Simulation summary

Calculations on CoFeB2 (space group Pmc2_1, no. 26) with vdW-DF-cx yield a density of states within about 0.2 eV of the Fermi energy of 0.584 states/eV per atom, a spin polarisation near the Fermi level of -61.29 % and a largest atomic spin magnetic moment of 1.094 Bohr magnetons.
As measured, GaInO3 (P63/mmc) has a volume of 11.42 Å³/atom (diffraction). Calculations on GaInO3 (space group R3c, no. 161) with PET-MAD-S 1.6 (machine-learned potential) yield a volume per atom of 11 Å^3/atom.
With TPSS, we obtain for TiHfPb2O6 (space group P4mm, no. 99) (ε_biax = +1.6% in the (110) plane) a hole effective mass (harmonic mean over directions) of 0.507 m_0.
Calculations on Sn4Cu3Au4Pd (space group C2/m, no. 12) with r2SCAN+D3(BJ)-ATM yield an E_form of -0.1 eV per atom.
With PBE, we obtain for In3AlP4 (space group P-43m, no. 215) (at the lattice parameters of AlIn3As4) a hole effective mass (harmonic mean over directions) of 0.089 m_0.
With HSE06@PBE, we obtain for GeSiO4 (space group Cmmm, no. 65) (ε_biax = -1.5% in the (001) plane) a calculated Eg of 5.3 eV.
With PBEsol, we obtain for AlCuCoW (space group P4mm, no. 99) a density of states within about 0.2 eV of the Fermi energy of 0.569 states/eV per atom and an average Fermi velocity of 3.586 10⁵ m/s.
Calculations on Al2NiTi (space group I4/mmm, no. 139) (ε_[001] = +3%, uniaxial) with PBE yield a density of states within about 0.2 eV of the Fermi energy of 0.974 states/eV per atom, an average Fermi velocity of 2.274 10⁵ m/s, a spin polarisation near the Fermi level of 13.18 %, a largest atomic spin magnetic moment of 0.726 Bohr magnetons, an energy difference ΔE with respect to the unstrained lattice of 0.036 meV/atom and a uniaxial tensile stress (negative in compression) of 0.246 GPa.
Calculations on Cu3PdN (space group Pm-3m) (+3% biaxial strain in the (110) plane) with PBE yield a calculated density of 8.507 g cm⁻³, a mean nearest-neighbor separation of 2.104 Å, a shortest center-to-vertex distance in the N coordination polyhedron of 1.948 Å, a longest N bond length in the first coordination shell of 2.003 Å and a lattice strain perpendicular to the (110) planes of -2.736 %.
With PBE+D4, we obtain for Al5In2P2Sb5 (space group Cm, no. 8) a calculated minimum vertical band gap of 0.411 eV.
With PET-OMat-S (machine-learned potential), we obtain for TiHfC2 (space group P4/mmm, no. 123) an E_form of -0.9 eV per atom.
With rigid-ion Morse (force field), we obtain for BaSrZr2O6 (space group Amm2) (+0.75% uniaxial strain along [010]) (remark: doubtful) a volume per atom of 15 Å^3/atom.
Calculations on bismuth antimonate (space group Cmmm, no. 65) (uniaxial [001] strain of +2.4%, laterally clamped) with GW (G0W0@PBE) yield a calculated minimum vertical band gap of 2.478 eV.
Calculations on CaHfAu10 (space group P6/mmm) with revTPSS yield a density of states within about 0.4 eV of the Fermi energy of 0.469 states/eV per atom.
With PET-OMat-S (machine-learned potential), we obtain for ZnCdSb4 (space group F222, no. 22) a lowest Γ-point phonon frequency excluding acoustic modes (imaginary reported as negative) of 30.62 cm^-1.
Experimentally, ScAlO3 (Pnma) at ambient pressure has a volume of 9.30 Å³/atom (283 K, diffraction). Calculations on ScAlO3 (space group I4/mcm) (at 16 GPa) with WC yield a volume per atom of 9 Å^3/atom.
In experiments on BaSrTi2O6 (alloy, Pm-3m), the smallest direct gap is 3.96 eV (film, optical transmittance). With PBEsol, we obtain for BST50 (space group Fm-3m, no. 225) a calculated minimum vertical band gap of 1.742 eV.
Calculations on MoSiC2 (space group P6_3mc, no. 186) with r²SCAN yield a density of states within about 0.2 eV of the Fermi energy of 0.314 states/eV per atom.
With MACE-MPA-0 (machine-learned potential), we obtain for In7Cu2Ag2Au (space group P2, no. 3) (ε_biax = -2% in the (001) plane) a volume per atom of 21 Å^3/atom.
With PBE, we obtain for NiMn (space group R-3m) (remark: doubtful) an E_form of 0.1 eV per atom.
With PBE, we obtain for Pt2RuMo3Si3 (space group P3m1, no. 156) an a-axis length of 4.036 Å, a lattice constant c of 10.76 Å, a calculated density of 9.450 g cm⁻³ and a mean nearest-neighbor separation of 2.514 Å.
With PBEsol, we obtain for AlTlMg2Cl8 (space group Cmmm, no. 65) a longest Cl bond length in the first coordination shell of 2.423 Å.
Calculations on spinel copper cobaltite with LDA (remark: doubtful) yield a density of states within about 0.4 eV of the Fermi energy of 0.638 states/eV per atom and a spin polarisation near the Fermi level of -37.98 %.
Calculations on InAl3O6 (space group Pm) with rSCAN (remark: doubtful: it includes the strain energy of another functional's geometry) yield an E_form of -2.7 eV per atom.